Within GGA-PBE, a free-standing 2D crystal of GeAsSe is found to have a lattice constant a of 5.119 Å, a lattice constant b of 10.37 Å and a height between the outermost atoms of 3.430 Å.

A neutral ruthenium monovacancy ($\mathrm{V_{Ru}}$) in SrRuO$_{3}$ (space group Cmcm) (30-atom supercell, elemental reference states) was studied in rSCAN (remark: doubtful: it includes the strain energy of another functional's geometry), where its defect formation energy equals 3.31 eV.

Within LDA, a neutral titanium monovacancy ($\mathrm{V_{Ti}}$) in TiMoSe$_{4}$ (space group P-6m2) (24-atom supercell, elemental reference states) is found to have a defect formation energy of 4.82 eV.

Within GGA-PBE, ZrSi2-type HfGe$_{2}$ is found to have a volume of 18.3 Å³ per atom. When HfGe2 (Cmcm) is measured, the volume is 18.03 Å³/atom (diffraction).

Within GGA-PBEsol, Au$_{4}$BrCl$_{3}$ (space group Imm2) is found to have a mean electron mass of 0.17 electron masses.

Within PET-OMat-S (machine-learned potential), Hf2ZrVTiN5 (space group Imm2) is found to have a bulk modulus of 242 GPa.

A neutral selenium monovacancy ($\mathrm{V_{Se}}$) in Nb$_{2}$S$_{2}$SeTe (space group P3m1) (supercell size: 24 atoms) was studied in PBE+rVV10L (remark: doubtful), where its density of states within about 0.4 eV of the Fermi level equals 0.636 states/eV per atom.

SrNi2Ge2 (space group I4/mmm) was studied in r²SCAN, where its density of states within about 0.2 eV of the Fermi level equals 0.590 states/eV per atom.

Within HSE06+D3(BJ), a sheet of InTe is found to have a computed widest gap near the Fermi level of 2.385 eV and a computed gap between filled and empty levels of 2.385 eV.

the Pd$_{3}$Zn(0001) surface (space group P6$_{3}$/mmc) (6.8 Å thick) was studied in PW91, where its work function equals 5.00 eV.

Within GGA-PBEsol, a neutral copper monovacancy ($\mathrm{v_{Cu}}$) in Cu$_{3}$VSe$_{4}$ (space group P-43m) (32-atom supercell, elemental reference states) is found to have a defect formation energy of 1.07 eV.

Within r²SCAN, Mo$_{4}$GaSe$_{8}$ (space group F-43m) (remark: doubtful) is found to have a density of states within about 0.4 eV of the Fermi level of 0.352 states/eV per atom and a spin polarisation near the Fermi level of -43.66 %.

Within r²SCAN+D3(BJ), the (100) surface of GaAl2Sb2As (space group Imm2) (8.6 Å film) is found to have an ionization potential of 5.19 eV.

Within GGA-PBEsol, the W$_{3}$MoSi$_{8}$(010) surface (space group Immm) (3.9 Å thick) is found to have a work function of 4.49 eV.

The (100) surface of Pb2SSe (space group P4/nmm) (6.4 Å film) was studied in HSE06, where its computed band gap equals 0.95 eV. As measured, bulk PbS0.5Se0.5 (alloy, Fm-3m) has a band gap of 0.33 eV (300 K).

the Lu$_{2}$S$_{3}$(0001) surface (space group R-3c) (9.0 Å thick) was studied in HSE06@PBE, where its computed band gap equals 3.52 eV. In experiments on bulk Lu2S3 (R-3c), the band gap is 3.44 eV (295 K, optical absorption edge).

the InAlO$_{3}$(100) surface (space group C2/m) (12.6 Å thick) was studied in PBE0@PBE, where its computed smallest direct gap equals 4.901 eV.

Within GGA-PBEsol, the LuIn$_{3}$(111) surface (space group Pm-3m) (7.8 Å thick) is found to have a work function of 4.05 eV.

Within GGA-PBEsol, a slab model of the (110) surface of SrF$_{2}$ (~8 Å thick, outermost Sr replaced by Ba) is found to have a computed band gap of 5.52 eV.

A sheet of NiPO3 (space group C2/m) (1 layer) was studied in HSEsol (remark: not the ground state), where its net moment equals 0.40 μB per atom.

Ti$_{2}$VC$_{2}$N (space group I4mm) was studied in revPBE (remark: doubtful: it includes the strain energy of another functional's geometry), where its energy of formation equals -1.05 eV per atom.

Gallium-site silicon ($\mathrm{Si_{Ga}}$) (site 1 of 4) in Ga$_{4}$Al$_{2}$N$_{3}$P$_{3}$ (space group P3m1) (1 in every 12 substituted) was studied in PBE+D3(BJ), where its computed gap between filled and empty levels equals 0.000 eV.

Within GGA-PBE, magnesium-site copper ($\mathrm{Cu_{Mg}}$) (site 2 of 2) in Mg$_{2}$CdZn$_{3}$S$_{6}$ (space group P3m1) (1 in every 6 substituted) (remark: doubtful: the moment doesn't fit the electron count, so bands are partly filled on this k-mesh) is found to have a net spin moment of the cell of 0.554 μB and a largest spin moment on one atom of 0.224 μB.

Hafnium-site zirconium ($\mathrm{Zr_{Hf}}$) in HfMoC (space group P3m1) (1 in every 9 substituted) was studied in GGA-PBE, where its substitution energy equals 0.23 eV.

Within GGA-PBE, indium-site lead ($\mathrm{Pb_{In}}$) in InGa$_{2}$AlO$_{6}$ (space group R3) (1 in every 4 substituted) is found to have a computed widest gap near the Fermi level of 1.428 eV and a computed gap between filled and empty levels of 0.000 eV.

A neutral K vacancy in perovskite KMgF3 (space group Pm-3m) (40-atom cell) was studied in GGA-PBEsol (remark: doubtful), where its net spin moment of the cell equals 0.204 μB and its largest spin moment on one atom equals 0.006 μB.

TaMoCN (space group P-6m2) was studied in GGA-PBE (remark: doubtful: it includes the strain energy of another functional's geometry), where its energy of formation equals -0.44 eV per atom.

ZrGa$_{3}$ (space group I4/mmm) was studied in r²SCAN+rVV10, where its computed band gap equals 0.00 eV.

Within r²SCAN, the RuNiSnSi(100) surface (space group Pmn2$_{1}$) (3.7 Å thick) is found to have a work function of 4.73 eV.

Sn$_{4}$S$_{6}$TeSe (space group R3m) was studied in r²SCAN, where its energy of formation equals -0.44 eV per atom.

Within LDA, the fcc Cu(111) surface (4.1 Å thick) is found to have a work function of 5.11 eV. In the lab, it shows a work function of 4.94 eV (single crystal, (111) face, clean surface).

Sc4AlN5 (space group I4/m) was studied in PET-OMAD-S (machine-learned potential), where its bulk modulus equals 209 GPa.